K4Au2PBi (space group Amm2) by HSE06 -> theoretical lowest direct band-gap energy E_dir 1.568 eV
Cr2Rh5Pt (space group I4/mmm) by LDA -> theoretical band-gap energy 0.0 eV
Sr2Pt6Sn (space group C2/m) by PBEsol (remark: without LO-TO splitting) -> ω_max(Γ) 230 cm⁻¹
Pb5SnSe6 (space group P-3m1), (11-20) plane strained biaxially by +3% by HSE06 -> lattice parameter a 4.418 Å, unit cell dimension c 21.93 Å, mass per unit volume 7.487 g/cm3, mean NN distance 3.080 Å, shortest Sn nearest-neighbour distance 3.038 Å, longest Sn bond length in the first coordination shell 3.122 Å
AsSe (space group P21/c), 2 GPa by rev-vdW-DF2 -> volume 24 Å³ per atom [experiment: AsSe (P21/c) at ambient pressure: volume 26.63 Å³/atom (diffraction)]
PtCoGeSi (space group Pm) by r2SCAN -> mass per unit volume 10.62 g/cm3, mean NN distance 2.330 Å, lattice parameter a 5.357 Å, b lattice parameter 3.441 Å, unit cell dimension c 6.018 Å, ∠(a, c) of the conventional cell 90.61 degrees
cotunnite-type MgH2 by PBEsol -> mass per unit volume 1.801 g/cm3, mean NN distance 1.987 Å, lattice parameter a 5.274 Å, b lattice parameter 3.082 Å, unit cell dimension c 5.972 Å, ⟨dNN⟩ (Mg site, 9-fold coordination) 2.116 Å [experiment: MgH2 (tetragonal, P42/mnm): density 1.45 g/cm³ (298 K)]
ordered Ba0.5Sr0.5O2 (space group C2/m), 8 GPa by PBEsol+D3(BJ) -> theoretical band-gap energy 2.3 eV
Ga7AlTeSe7 (space group P3m1), uniaxial strain ∥ [1-100]: -0.5% by HSE06+D3 -> mean lateral strain ε_lat 0.102 %
Nb2V3Ru3 (space group Cmmm) by PBEsol -> DOS within ~0.2 eV of EF 0.858 states/eV per atom
HfOSe (space group P4/nmm) by MACE-MPA-0 (machine-learned potential) -> volume 15 Å³ per atom
MnCuSn (space group I4mm), 8 GPa by LDA -> DOS within ~0.2 eV of EF 0.883 states/eV per atom, mean magnitude of the group velocity on the Fermi surface 2.619 10⁵ m/s, spin polarization near EF -52.15 %, maximum local spin moment 2.651 μ_B
Ti2Ag (space group Cmmm) by PBEsol -> E_form 0.1 eV per atom [experiment: Ti2Ag (I4/mmm): formation enthalpy -6.901 kJ/mol (powder, direct synthesis calorimetry)]
L12 Mn3Ge (space group Pm-3m) by RPA@PBEsol (remark: doubtful: it includes the strain energy of another functional's geometry) -> E_form -0.1 eV per atom
MgY3Rh3Zn2 (space group Amm2) by PET-MAD-S 1.6 (machine-learned potential) (remark: without LO-TO splitting) -> ω_max(Γ) 276 cm⁻¹
Cr6GaP (space group Pm-3) by vdW-DF-cx -> DOS within ~0.2 eV of EF 0.664 states/eV per atom
Al3B3Sb4As2 (space group P3m1) by MN15-L -> DOS within ~0.4 eV of EF 0.070 states/eV per atom
NpSn3 (space group P4/mmm) by PBEsol+SOC -> DOS within ~0.4 eV of EF 1.463 states/eV per atom, maximum local spin moment 3.211 μ_B, max. abs. orbital moment on a single atom 2.867 μ_B [experiment: NpSn3 (AuCu3 type, Pm-3m): ordered moment 0.3 μB (for Np, Mössbauer resonance)]
MgNi2Te3 (space group P6322), (0001) plane strained biaxially by +1.6% by r2SCAN -> theoretical band-gap energy 0.0 eV
CrRh4 (space group I4/m) by r2SCAN -> volume 14 Å³ per atom
InBO3 (space group R-3c), fixed FeBO3 cell by PBEsol -> electron effective mass m* 0.54 mₑ
MgAgAlSe3 (space group Cm), Cm ordered phase, 71% dissimilar pairs by PBEsol (remark: doubtful: it relaxed to a cell whose proportions differ from the given one's by over 8%) -> volume 25 Å³ per atom
MgFe2TaO6 (space group R3) by PBEsol (remark: not the ground state) -> volume 11 Å³ per atom
Fe4Co2PdNi (space group P4mm), +2% uniaxial strain along [110], other dimensions held by PBEsol -> DOS within ~0.2 eV of EF 0.966 states/eV per atom, spin polarization near EF -68.93 %, maximum local spin moment 2.853 μ_B